Crystal & Space group & Case & Method & Remark & Result & lab value \\
\hline
ZB gallium arsenide & - & -1% uniaxial strain along [001] & HSE06@PBE & - & calculated VBM–CBM gap 0.76 eV & unstrained GaAs (zincblende, F-43m): band gap = 1.43 eV \\
Pt$_3$Fe intermetallic & #221 & on the lattice of Pt3Sn & PBE & - & avg. NN distance r$_{NN}$ 2.871 Å; mean Fe-site bond distance (CN = 12) 2.871 Å & - \\
lead chromium oxide (PbCr$_4$O$_9$) & #13 & - & r2SCAN & - & largest on-site spin moment 2.850 μB & - \\
indium gallium aluminum nitride (In$_3$GaAl$_2$N$_6$) & #156 & - & PET-OMat-S (machine-learned potential) & - & ΔH$_f$ -0.45 eV per atom & - \\
SnSiO4 & I41md & - & rigid-ion Morse (force field) & - & V/N 10.2 A^3/atom & - \\
Zn$_2$Al$_5$ intermetallic & #12 & - & r2SCAN & - & electronic density of states near the Fermi level (within about 0.2 eV) 0.347 states/eV per atom & - \\
indium manganese chloride (InMnCl$_3$) & #160 & - & HSEsol & not the ground state & net spin moment 1.00 Bohr magnetons per atom & - \\
Cd$_4$S$_3$Te & #38 & +3% biaxial strain in the (010) plane & Stillinger-Weber (force field) & - & energy relative to the unstrained structure 16.58 meV/atom; average in-plane stress (tensile positive) 3.184 GPa & - \\
SnZr$_2$GeO$_8$ & #35 & - & LDA & - & V/N 11.4 A^3/atom & - \\
lead hafnium zirconium oxide (Pb$_3$HfZr$_2$O$_9$) & #156 & - & PBEsol & - & calculated lowest direct bandgap 2.982 eV & - \\
LaCu$_2$ intermetallic & #191 & -1.5% biaxial strain in the (11-20) plane & PBEsol & - & electronic density of states near the Fermi level (within about 0.2 eV) 0.613 states/eV per atom; average band velocity magnitude at E$_F$ 5.315 10⁵ m/s; energy relative to the unstrained structure 2.775 meV/atom; average in-plane stress (tensile positive) -1.432 GPa & - \\
MgS (magnesium sulfide) & #216 & - & PBEsol+D3(BJ) & - & V/N 22.3 A^3/atom & MgS (Fm-3m): volume = 17.61 Å³/atom (diffraction) \\
hafnium zirconium vanadium selenide (Hf$_2$ZrVSe$_8$) & #164 & +2% biaxial strain in the (0001) plane & LDA & - & electronic density of states near the Fermi level (within about 0.4 eV) 0.356 states/eV per atom; spin polarisation near the Fermi level 52.50 %; largest on-site spin moment 1.254 μB & - \\
SnGe$_4$C & #5 & - & PBEsol & - & V/N 18.6 A^3/atom & - \\
perovskite potassium magnesium fluoride & #221 & - & PBEsol & - & m$_e$* 0.51 m_0 & - \\
HgSrPI & #25 & - & r2SCAN+D3(BJ)-ATM & - & ΔH$_f$ -0.93 eV per atom & - \\
Li$_2$InHg intermetallic & #225 & at 2 GPa & PBEsol & - & V/N 17.0 A^3/atom & - \\
ScCu$_2$ intermetallic & #139 & - & LDA & - & V/N 14.1 A^3/atom & - \\
aluminum copper indium oxide (AlCu$_2$InO$_4$) & #164 & -1.6% biaxial strain in the (0001) plane & MACE-MPA-0+D3(BJ) (machine-learned potential) & without LO-TO splitting & highest Γ-point phonon frequency 738 cm^-1 & - \\
Sn2Si5C2Ge5 & R3m & -2% uniaxial strain along [0001] & PBE & - & average Poisson strain 0.373 % & - \\
Zn$_5$Al$_3$ intermetallic & #22 & - & LDA & - & mass density 5.846 g/cc; avg. NN distance r$_{NN}$ 2.694 Å; a-axis lattice constant 5.388 Å; unit cell dimension b 7.761 Å; lattice parameter c 11.08 Å; mean Zn-site bond distance (CN = 12) 2.734 Å & - \\
w-BN & P63mc & +0.8% biaxial strain in the (11-20) plane & GFN1-xTB (tight binding) & - & harmonic mean of the directional hole effective masses 0.982 m_0; energy relative to the unstrained structure 2.340 meV/atom; average in-plane stress (tensile positive) 7.878 GPa & - \\
magnesium tin oxide (MgSn$_5$O$_6$) & #99 & -1.2% biaxial strain in the (001) plane & PBE+D3(BJ) & - & a-axis lattice constant 3.817 Å; lattice parameter c 14.10 Å; mass density 5.768 g/cc; avg. NN distance r$_{NN}$ 2.164 Å; minimum first-shell distance around Sn 2.214 Å; distance from tin to the furthest atom in its first coordination sphere 2.259 Å & - \\
alpha-lithium oxide & - & +2% biaxial strain in the (111) plane, other dimensions held & GW (G₀W₀@PBE) & - & calculated VBM–CBM gap 7.17 eV & unstrained Li2O (Fm-3m): optical gap = 6.6 eV (optical absorption) \\
tungsten molybdenum selenide (WMo$_3$Se$_8$) & #44 & - & r2SCAN+rVV10 & - & harmonic mean of the directional hole effective masses 0.917 m_0 & - \\
cobalt palladium silicide (Co$_2$Pd$_3$Si$_{10}$) & #139 & - & AM05 & - & electronic density of states near the Fermi level (within about 0.4 eV) 0.261 states/eV per atom & - \\
Fe2CoPd & P2/m & - & EAM (force field) & - & Voigt–Reuss–Hill shear modulus 46.62 GPa; VRH Young's modulus 127.3 GPa; Hill-averaged Poisson ratio 0.365; v$_L$ (polycrystal) 4.862 km s⁻¹; S-wave velocity of the polycrystalline material 2.241 km s⁻¹; Debye characteristic temperature from elastic data 324.8 K & - \\
indium gallium oxide (InGaO$_3$) & #8 & +1.5% uniaxial strain along [010] & PET-OMAD-S (machine-learned potential) & - & energy relative to the unstrained structure 1.707 meV/atom; axial stress under uniaxial loading (tensile positive) 3.050 GPa & - \\
TaTe$_4$ (tantalum tetratelluride) & #124 & - & optB88-vdW & - & bulk modulus B$_0$ 36 GPa & - \\
Al$_2$TeSe & #187 & +4.5% shear strain between [11-20] and [0001] & PBE+D3(BJ) & - & harmonic mean of the directional hole effective masses 0.325 m_0; energy relative to the unstrained structure 1.451 meV/atom; shear stress 0.335 GPa & - \\
yttrium scandium indium nitride (YSc$_6$InN$_8$) & #25 & - & PBE & - & a-axis lattice constant 3.249 Å; unit cell dimension b 4.608 Å; lattice parameter c 12.98 Å; mass density 5.004 g/cc; avg. NN distance r$_{NN}$ 2.256 Å & - \\
barium strontium ruthenium oxide (BaSrRu$_2$O$_6$) & #123 & - & LDA & doubtful & largest on-site spin moment 0.968 μB & - \\